Simulation summary

Lu-substituted m-phase HfO2 (P21/c) with a Lu cation fraction of 12.5% and a compensating O-vacancy fraction of 3.12%, stress-free, one quasi-random Hf28Lu4O62 cell by r²SCAN+rVV10 (remark: not checked against measurements) -> calculated band gap Eg (counting any defect levels) 4.05 eV
Si_S point defect in suspended monolayer 1T-SnS2 by dielectric-dependent range-separated hybrid r²SCAN (remark: such values missed their lab check) -> ε(2-/-) − Ev 3.39 eV, Ec − ε(2-/-) 0.20 eV, (-1/-2) charge transition level relative to the vacuum level -4.64 eV
amorphous indium-gallium oxide (3:1 In:Ga), O atom (bonded to 3 In and 1 Ga; 3.95 Å from the defect) at interstitial H (charge +1; as a hydroxyl; nearest metals In at 2.5 Å, In at 2.7 Å, In at 2.7 Å, Ga at 2.8 Å and Ga at 2.9 Å) by DFT (r2SCAN) (remark: not checked against measurements; a learned potential made the glass; includes a lasting rearrangement of the glass; without the cell's charged background, about 0.2 eV higher per unit of positive charge; with the core hole its sign may differ) -> initial-state O 1s core-level binding energy shift relative to the O average in the defect-free film -0.15 eV, O 1s binding energy shift without final-state effects, relative to the same atom in the absence of the defect 0.11 eV
clean molybdenum (110) surface, reaction C4H10O3P* + H2O → BuPO3H2 + OH* at a full inhibitor layer of butylphosphonic acid (bound by BuPO3H2 → PC4H10O3* + ½ H2; 5.9 per nm²), 1.54 nm² cell, gas at 10 Pa by transition-state theory on rev-vdW-DF2//r²SCAN+rVV10 (remark: r2SCAN+rVV10 missed its lab check on layers' densities and losses; a higher saddle may lie on the way) -> lg(k_rev/s⁻¹), T = 250 °C 12.4, base-10 logarithm of the reactive sticking coefficient, 250 °C -11.1
CaNiGe2 (Cmcm, #63), axes c < a < b by DFT (r2SCAN) -> a 4.213 Å, b lattice parameter 17.067 Å, lattice parameter c 4.053 Å [experimental value: a = 4.221, b = 17.375, c = 4.051 Å (single crystal, single-crystal X-ray diffraction, on the paper's own axes)]
La-doped tetragonal (P42/nmc) ZrO2 with La on 6.25% of cation sites and compensating vacancies on 1.56% of O sites, clamped to the polar phase's (111) plane at -3% biaxial strain, in its own lowest orientation, one quasi-random Zr30La2O63 cell by DFT (LDA) (remark: not checked against measurements) -> minimum pseudocubic lattice parameter 5.047 Å, intermediate edge length of the pseudocubic cell 5.059 Å, length of the longest pseudocubic cell edge 5.140 Å
otherwise adsorbate-free Si(001)-(2×1), reaction H* + H* → H2(g) (recombinative desorption) at facing atoms of two dimer rows (Si-H and Ge-H), 2.36 nm² cell by r²SCAN+rVV10 (remark: a bare dimer is flat rather than buckled in some state; a state with two lone dangling bonds may have a lower, spin-polarized form) -> ZPE(separated products) − ZPE(initial state) -0.15 eV
F + Ga system (two neutral atoms in free space), lowest electronic state found, positive if the Ga end is positive by scalar-relativistic r²SCAN -> dipole at 0.45 Å internuclear separation 2.93 D, dipole at 0.5 Å internuclear separation 3.33 D, dipole at 0.6 Å internuclear separation -3.28 D, dipole at 0.7 Å internuclear separation -2.97 D, dipole at 0.8 Å internuclear separation -3.44 D, dipole at 0.9 Å internuclear separation -3.20 D
polar orthorhombic (Pca21) HfO2 with Si on 6.25% of the cation sites, (001) film at -2% biaxial strain, one quasi-random Hf30Si2O64 cell, single domain, axis 1 the long one and 3 along the polarization as counted from fluorite by DFT (LDA) (remark: not checked against measurements) -> effective d33 of a film clamped by its substrate, along the film normal -2.25 pm/V
elementary step *Si(CH3)2(OC(CH3)(CHC(CH3)(O))) → *Si(CH3)(OC(CH3)(CHC(CH3)(O))) + *CH3 over Co(0001) by harmonic transition-state theory on rev-vdW-DF2 (remark: this method missed its lab check on barriers) -> log10 of the rate constant of the forward reaction in s⁻¹ at 200 °C 7.1, log10 of the rate constant of the forward reaction in s⁻¹ at 300 °C 8.0, log10 of the rate constant of the forward reaction in s⁻¹ at 400 °C 8.7, log10 of the site-normalized backward rate constant in s⁻¹ at unit coverages, 300 °C 5.0
non-crystalline HfF4, reaction Hf* + 4 F* → Hf vacancy + HfF4(g) at a top Hf atom (originally bonded to 6 F), 1.39 nm² cell by rev-vdW-DF2//r²SCAN+rVV10 (remark: not checked against measurements; one site of one small amorphous model) -> ΔE_des of the etch product 2.23 eV
amorphous SiO_x network with stoichiometry x = 1.5 (represented by Si44O66), reaction Si-Si + H2O → Si-OH + H-Si of one molecule with one Si-Si bond, at one 2.31 Å bond picked as typical, with the attacked Si bonded to 1 O and 3 Si, and the leaving Si to 3 O and 1 Si at angles of 105°, 111° and 116° to the bond by r²SCAN+rVV10 (remark: the glass is a bond-switching model) -> zero-point vibrational energy correction for the pre-reactive complex with respect to the separated molecule and glass 0.08 eV, zero-point energy correction to the reaction energy (relative to the free gas and the empty glass) 0.08 eV
Mn + Cu system (two neutral atoms in free space), lowest electronic state found, head-on collision, by centre-of-mass energy by scalar-relativistic CCSD(T) (remark: not checked against measurements) -> internuclear separation at closest approach for E = 1 eV 1.832 Å, internuclear separation at closest approach for E = 3 eV 1.685 Å, internuclear separation at closest approach for E = 10 eV 1.454 Å, internuclear separation at closest approach for E = 30 eV 1.211 Å, internuclear separation at closest approach for E = 300 eV 0.724 Å, internuclear separation at closest approach for E = 3000 eV 0.3698 Å
bare Ru(0001) substrate, ordered monolayer of the amine C4H11N (R-NH2 → RNH2*, R = butyl), 3.97 molecules per nm², 1 per cell by BEEF-vdW on rev-vdW-DF2 geometries (remark: not checked against measurements) -> reaction energy per molecule relative to the uncoated surface and gas-phase molecules (negative = favorable) -0.84 eV, bare-substrate work function 5.23 eV
dissociative ionization of gaseous GeFCl2 into GeCl2 + F⁺ + 2 e⁻ by electron impact by B2GP-PLYP-D3(BJ)//ωB97X-D3(BJ) (remark: not checked against measurements) -> thermochemical threshold at 0 K 20.52 eV
amorphous 10:1:1 indium-gallium-zinc oxide, In atom (bonded to 5 O; 3.88 Å from the defect) at interstitial H (charge -1; as H on metal; nearest metals In at 1.9 Å, In at 2.3 Å, In at 2.9 Å, Ga at 3.1 Å and Ga at 3.4 Å) by HSE06 on r²SCAN geometries (remark: such values missed their lab check, which had only other elements; a learned potential made the glass; usually not the lowest form at this charge) -> ¹¹⁵In C_Q -293 MHz